Computed values

In experiments on SiO2 (P42/mnm), the volume is 7.75 Å³/atom (diffraction). At the DFT-PBEsol level, stishovite (silica) (space group P4₂/mnm) shows a cell volume per atom of 7.9 Å³ per atom. At the DFT-PBEsol level, FeCoPtNi (space group Pmmm) (+1.5% shear strain between [010] and [100]) shows an average DOS within approximately ±0.2 eV of the Fermi level of 0.715 states/eV per atom, a mean magnitude of the group velocity on the Fermi surface of 3.559 10⁵ m/s, a spin polarization near the Fermi level of -44.34 %, a largest single-site spin moment (m_max) of 2.836 μB, a total energy per atom referenced to zero strain of 1.573 meV/atom and a tangential stress of 2.759 GPa. Experiment gives Be (P63/mmc) a transverse speed of sound of 8.88 km/s (isotropic) and a Debye temperature of 1440 K (compiled low-temperature limit). At the DFT-PBEsol level, Be (space group Fm-3m) shows a polycrystalline shear wave velocity of 7.665 km/s and a θD from the mean sound velocity of 1263 K. At the GFN1-xTB (tight binding) level, Al4P3As (space group Pm) (-0.75% biaxial strain in the (100) plane) shows a total energy per atom referenced to zero strain of 0.982 meV/atom and an average of the two in-plane principal stresses (tension taken as positive) of -1.002 GPa. At the hybrid DFT (HSE06) level, BaHgF4 (space group R-3m) shows a theoretical energy gap of 4.19 eV. At the PET-OMat-S (machine-learned potential) level, AgGa₄ (space group Ccce) shows a cell volume per atom of 19.4 Å³ per atom. In experiments on unstrained NOTa (P21/c), the smallest direct gap is 2.67 eV (powder, optical). At the HSE06@PBE level, β-NOTa (space group P2₁/c) (+0.75% axial strain in the [100] direction) shows a theoretical minimum direct energy gap of 3.563 eV. When VP (P63/mmc) is measured, the volume is 13.62 Å³/atom (diffraction). At the RPBE level, vanadium phosphide (space group Fm3̄m) (remark: doubtful) shows a cell volume per atom of 14.2 Å³ per atom.